Task: estimate the r2SCAN result for HfSc2O2 (Immm).
Answer: ρ 7.351 g/cm^3, mean NN distance 2.181 Å, lattice parameter a 3.223 Å, length of lattice vector b 4.313 Å, c-axis lattice parameter 9.762 Å and mean bond length between the O site and its 6 nearest neighbours 2.225 Å

Task: estimate the r2SCAN result for HfTi3 (P6_3/mmc).
Answer: ρ 7.192 g/cm^3, mean NN distance 2.919 Å, lattice parameter a 6.028 Å, c-axis lattice parameter 4.726 Å and average distance from Hf to its 12 nearest neighbors 2.991 Å

Task: estimate the r2SCAN result for titanium(III) phosphate (Cmcm).
Answer: ρ 3.688 g/cm^3, mean NN distance 1.604 Å, lattice parameter a 5.470 Å, length of lattice vector b 8.035 Å, c-axis lattice parameter 5.853 Å and mean bond length between the Ti site and its 6 nearest neighbours 2.050 Å
When it is measured, a = 5.298, b = 7.911, c = 6.347 Å (diffraction, on the paper's own axes).

Q: What does PBEsol give for Ag2ScSi2 (I4/mmm)?
A: The ρ is 6.192 g/cm^3, the mean NN distance is 2.513 Å, the lattice parameter a is 3.976 Å, the c-axis lattice parameter is 10.75 Å and the mean bond length between the Sc site and its 16 nearest neighbours is 3.184 Å.

Task: estimate the r2SCAN result for InTa3C (Cmcm) (remark: doubtful: two programs disagree under PBEsol).
Answer: ρ 13.87 g/cm^3

Task: estimate the r2SCAN result for V2CoSi2 (Immm).
Answer: ρ 5.827 g/cm^3, mean NN distance 2.323 Å, lattice parameter a 3.536 Å, length of lattice vector b 4.871 Å, c-axis lattice parameter 7.182 Å and mean bond length between the Co site and its 4 nearest neighbours 2.188 Å

Q: What does r2SCAN+D3(BJ) give for ZrNb3S5Te3 (P3m1)?
A: The ρ is 5.562 g/cm^3, the mean NN distance is 2.579 Å, the lattice parameter a is 3.542 Å, the c-axis lattice parameter is 25.08 Å and the Nb-site bond distance averaged over the first neighbor shell is 2.491 Å.

Task: estimate the r2SCAN result for Al4Ru5IrMo2 (I4/mmm).
Answer: ρ 10.05 g/cm^3, mean NN distance 2.599 Å, lattice parameter a 4.225 Å, c-axis lattice parameter 18.46 Å, average distance from Ir to its 13 nearest neighbors 2.733 Å and average distance from Ru to its 13 nearest neighbors 2.764 Å

Q: What does r2SCAN give for GaNi2La (R-3m)?
A: The ρ is 7.436 g/cm^3, the mean NN distance is 2.538 Å, the lattice parameter a is 4.170 Å, the c-axis lattice parameter is 14.51 Å and the mean bond length between the Ga site and its 6 nearest neighbours is 2.442 Å.

Task: estimate the HSE06 result for antimony(III) oxyfluoride (R-3m).
Answer: ρ 5.394 g/cm^3, mean NN distance 2.125 Å, lattice parameter a 3.992 Å and mean bond length between the Sb site and its 8 nearest neighbours 2.482 Å

Task: estimate the r2SCAN result for In4CuP4Se (R3m).
Answer: ρ 4.889 g/cm^3, mean NN distance 2.477 Å, lattice parameter a 4.139 Å, c-axis lattice parameter 49.84 Å and mean bond length between the Cu site and its 4 nearest neighbours 2.411 Å

Task: estimate the r2SCAN result for Nb2Ta2AsSb3 (Pmm2).
Answer: ρ 10.09 g/cm^3, mean NN distance 2.731 Å, lattice parameter a 3.617 Å, length of lattice vector b 3.657 Å, c-axis lattice parameter 12.29 Å and mean bond length between the Sb site and its 6 nearest neighbours 2.786 Å

Task: estimate the r2SCAN result for RhTiGe (P-62m).
Answer: ρ 8.205 g/cm^3, mean NN distance 2.534 Å, lattice parameter a 6.417 Å, c-axis lattice parameter 3.803 Å and mean bond length between the Rh site and its 4 nearest neighbours 2.469 Å

Task: estimate the r2SCAN result for Zn2YCa (Fm-3m).
Answer: ρ 4.663 g/cm^3, mean NN distance 3.109 Å, lattice parameter a 7.179 Å and mean bond length between the Zn site and its 8 nearest neighbours 3.109 Å

Task: estimate the HSE06 result for CuLiSc2O4 (R-3m) (1 + 1 superlattice).
Answer: ρ 3.672 g/cm^3, mean NN distance 1.879 Å, lattice parameter a 3.213 Å, c-axis lattice parameter 34.04 Å, average distance from Cu to its 2 nearest neighbors 1.838 Å and average distance from Li to its 2 nearest neighbors 1.762 Å

Q: What does r2SCAN give for SbP3 (R3)?
A: The ρ is 3.869 g/cm^3, the mean NN distance is 2.317 Å, the lattice parameter a is 8.446 Å, the c-axis lattice parameter is 4.475 Å and the mean bond length between the Sb site and its 3 nearest neighbours is 2.613 Å.

Q: What does r2SCAN give for BiBaSe3 (Imma)?
A: The ρ is 6.025 g/cm^3, the mean NN distance is 2.974 Å, the lattice parameter a is 6.498 Å, the length of lattice vector b is 11.21 Å, the c-axis lattice parameter is 8.825 Å and the mean bond length between the Se site and its 2 nearest neighbours is 2.892 Å.

Q: What does r2SCAN+rVV10 give for SiSb2Se4 (R-3m)?
A: The ρ is 5.547 g/cm^3, the mean NN distance is 2.764 Å, the lattice parameter a is 3.972 Å, the c-axis lattice parameter is 38.61 Å and the Se-site bond distance averaged over the first neighbor shell is 2.842 Å.

Task: estimate the r2SCAN result for CdAg2SiSe4 (I-42m).
Answer: ρ 5.425 g/cm^3, mean NN distance 2.430 Å, lattice parameter a 5.833 Å, c-axis lattice parameter 12.09 Å and mean bond length between the Si site and its 4 nearest neighbours 2.294 Å

Q: What does r2SCAN+D3(BJ) give for Po3TeCl4 (Cm)?
A: The ρ is 6.014 g/cm^3, the mean NN distance is 2.696 Å, the lattice parameter a is 13.79 Å, the length of lattice vector b is 4.198 Å, the c-axis lattice parameter is 10.52 Å and the ∠(a, c) of the conventional cell is 125.7 deg.

Q: What does r2SCAN give for TaZrSi (Fmmm)?
A: The ρ is 9.556 g/cm^3, the mean NN distance is 2.674 Å, the lattice parameter a is 5.177 Å, the length of lattice vector b is 8.797 Å, the c-axis lattice parameter is 9.166 Å and the shortest Ta nearest-neighbor distance is 2.686 Å.

Task: estimate the PBEsol result for GaInCuAuTe2Se2 (P1).
Answer: ρ 6.677 g/cm^3, mean NN distance 2.491 Å, lattice parameter a 6.000 Å, length of lattice vector b 6.002 Å, c-axis lattice parameter 7.261 Å and average distance from Te to its 4 nearest neighbors 2.669 Å

Task: estimate the r2SCAN result for Cu2YMg (Fm-3m).
Answer: ρ 5.508 g/cm^3, mean NN distance 2.865 Å, lattice parameter a 6.617 Å and mean bond length between the Cu site and its 8 nearest neighbours 2.865 Å

Task: estimate the r2SCAN result for VRh3 (Pm-3m) (-2.4% uniaxial strain along [001]).
Answer: ρ 11.21 g/cm^3, mean NN distance 2.647 Å, shortest V nearest-neighbour distance 2.647 Å, largest V–ligand distance in the first coordination shell 2.689 Å and mean ε_trans 0.784 %